Calculated properties

- TiMo (space group P4/mmm, no. 123): MACE-MPA-0 (machine-learned potential) volume per atom 16.0 Å3/atom
- rhombohedral dibismuth triselenide (space group R-3m, no. 166): DFT-LDA volume per atom 27.2 Å3/atom; vs expt.: volume = 28.38 Å³/atom (diffraction)